Calculated properties

Calculations on Nb substituting for V in α-Cu3V2O8 in P-1 (1 in 4) with r2SCAN yield a lattice constant a of 5.158 Å, a lattice constant b of 5.432 Å, a lattice constant c of 6.550 Å, a mean distance from the doped site to its 4 nearest neighbours of 1.860 Å and a change in volume per atom of 2.484 %. With r2SCAN, we obtain for a Sb-for-vanadium substitution (Sb_V) in monoclinic SrVO3 in P21/m, no. 11 (1 in 6) a lattice constant a of 6.020 Å, a lattice constant b of 3.971 Å, a lattice constant c of 6.919 Å, a mean distance from the doped site to its 5 nearest neighbours of 2.140 Å and a change in volume per atom of 1.925 %. With r2SCAN, we obtain for rhombohedral Mo3PtS4Te4 in R3m, no. 160 a lattice constant a of 7.180 Å, a lattice constant c of 18.42 Å, a density of 6.795 g/cm³, a mean distance to the nearest neighbour of 2.493 Å and a mean distance from S to its 3 nearest neighbours of 2.385 Å. With r2SCAN, we obtain for rhombohedral In4Ga3Sb7 in R3, no. 146 a lattice constant a of 11.91 Å and a lattice constant c of 11.04 Å. Calculations on Ca substituting for K in K2UF6 in P-62m (25% Ca) with PBEsol yield a lattice constant a of 6.379 Å, a lattice constant c of 3.687 Å, a mean distance from the doped site to its 9 nearest neighbours of 2.483 Å and a change in volume per atom of -4.906 %. With PBEsol, we obtain for a Sn-for-Sb substitution (Sn_Sb) (site 4 of 4) in triclinic Ga2AlPSb2 in P1, no. 1 (1 in 12) a lattice constant a of 4.164 Å, a lattice constant b of 8.315 Å, a lattice constant c of 9.359 Å, a mean distance from the doped site to its 4 nearest neighbours of 2.587 Å and a change in volume per atom of 0.000 %. With r2SCAN, we obtain for a Ba-for-Rb substitution (Ba_Rb) in tetragonal RbK4CuO2Se in P4/mmm, no. 123 (1 in 4) a lattice constant a of 5.289 Å, a lattice constant c of 8.981 Å, a mean distance from the doped site to its 2 nearest neighbours of 2.548 Å and a change in volume per atom of -0.354 %. With r2SCAN, we obtain for a N-for-S substitution (N_S) (site 1 of 3) in orthorhombic Pb5SnS3Se3 in Pmm2, no. 25 (1 in 12) a lattice constant a of 4.237 Å, a lattice constant b of 6.044 Å, a lattice constant c of 12.81 Å, a mean distance from the doped site to its 6 nearest neighbours of 2.718 Å and a change in volume per atom of -1.928 %. With r2SCAN, we obtain for a Si-for-S substitution (Si_S) in tetragonal platinum(II) sulfide (1 in 16) a lattice constant a of 3.476 Å, a lattice constant c of 6.196 Å, a mean distance from the doped site to its 4 nearest neighbours of 2.313 Å and a change in volume per atom of 0.274 %. Calculations on a Na-for-Pb substitution (Na_Pb) (next to 6 Te) in triclinic Pb7S2Te5 in P-1, no. 2 (1 in 14) with r2SCAN yield a lattice constant a of 4.476 Å, a lattice constant b of 10.04 Å, a lattice constant c of 11.01 Å, a mean distance from the doped site to its 6 nearest neighbours of 3.214 Å and a change in volume per atom of -1.238 %. With r2SCAN, we obtain for hexagonal Hf2PbC (hafnium lead carbide) in P63/mmc, no. 194 a lattice constant a of 3.369 Å, a lattice constant c of 14.61 Å, a density of 13.33 g/cm³, a mean distance to the nearest neighbour of 2.495 Å and a shortest distance between two atoms of 2.282 Å. Experiment gives Hf2PbC (P63/mmc) a = 3.358 Å (powder). With PBEsol, we obtain for antifluorite lithium telluride a lattice constant a of 6.447 Å, a density of 3.507 g/cm³, a mean distance to the nearest neighbour of 2.792 Å and a mean distance from Te to its 8 nearest neighbours of 2.792 Å. In the lab, it shows a = 6.5 Å (fluorite, X-ray diffraction) and a density of 3.39 g/cm³ (fluorite, X-ray). Calculations on Cd substituting for In (site 1 of 5) in Au4In5Sn3 in R3m (20% Cd) with r2SCAN yield a lattice constant a of 4.652 Å, a lattice constant c of 46.07 Å, a mean distance from the doped site to its 4 nearest neighbours of 2.877 Å and a change in volume per atom of -1.004 %. With r2SCAN, we obtain for TiBi4 in C2/c a lattice constant a of 9.427 Å, a lattice constant b of 13.49 Å, a lattice constant c of 5.849 Å, a density of 10.05 g/cm³, a mean distance to the nearest neighbour of 2.957 Å and a β of the conventional cell of 128.3 °. With r2SCAN, we obtain for monoclinic In2Al2PSb3 in Pm, no. 6 a lattice constant a of 7.562 Å, a lattice constant b of 4.368 Å and a lattice constant c of 7.620 Å. With r2SCAN, we obtain for triclinic Ti6CN2O3 in P-1, no. 2 a lattice constant a of 3.014 Å, a lattice constant b of 6.069 Å and a lattice constant c of 6.780 Å. With r2SCAN, we obtain for an As-for-S substitution (As_S) (next to 4 Mg) in trigonal Mg3Cd3S2Se4 in P3m1, no. 156 (1 in 8) a lattice constant a of 4.243 Å, a lattice constant c of 20.46 Å, a mean distance from the doped site to its 4 nearest neighbours of 2.624 Å and a change in volume per atom of 0.818 %. Calculations on hexagonal LaIrZn in P-62m, no. 189 with r2SCAN yield a lattice constant a of 7.298 Å, a lattice constant c of 4.068 Å, a density of 10.53 g/cm³, a mean distance to the nearest neighbour of 2.811 Å and a mean distance from Ir to its 6 nearest neighbours of 2.838 Å. With r2SCAN, we obtain for a Ge-for-Sn substitution (Ge_Sn) in LN-type zinc metastannate (1 in 8) a lattice constant a of 5.249 Å, a lattice constant c of 13.94 Å, a mean distance from the doped site to its 6 nearest neighbours of 1.944 Å and a change in volume per atom of -1.887 %. Calculations on a Zn-for-Mn substitution (Zn_Mn) in monoclinic SrMn2F6 in C2/m, no. 12 (1 in 8) with r2SCAN (remark: not the ground state) yield a lattice constant a of 10.69 Å, a lattice constant b of 4.072 Å, a lattice constant c of 7.463 Å, a mean distance from the doped site to its 6 nearest neighbours of 2.049 Å and a change in volume per atom of -0.880 %. Calculations on tetragonal La4PdNi in P4/mcc, no. 124 with PBEsol yield a lattice constant a of 7.064 Å, a lattice constant c of 6.374 Å, a density of 7.525 g/cm³, a mean distance to the nearest neighbour of 3.006 Å and a shortest distance between two atoms of 2.988 Å. Calculations on monoclinic K2Li2HfSe4 in C2/m, no. 12 with r2SCAN yield a lattice constant a of 14.97 Å, a lattice constant b of 4.031 Å and a lattice constant c of 7.704 Å. With r2SCAN, we obtain for tetragonal TiCo4Ge6 in I-42m, no. 121 a lattice constant a of 6.097 Å, a lattice constant c of 8.494 Å, a density of 7.568 g/cm³, a mean distance to the nearest neighbour of 2.322 Å and a shortest distance between two atoms of 2.271 Å. Calculations on a Nb-for-Zn substitution (Nb_Zn) in zincblende zinc selenide (1 in 16) with r2SCAN yield a lattice constant a of 5.698 Å, a mean distance from the doped site to its 4 nearest neighbours of 2.583 Å and a change in volume per atom of 1.737 %.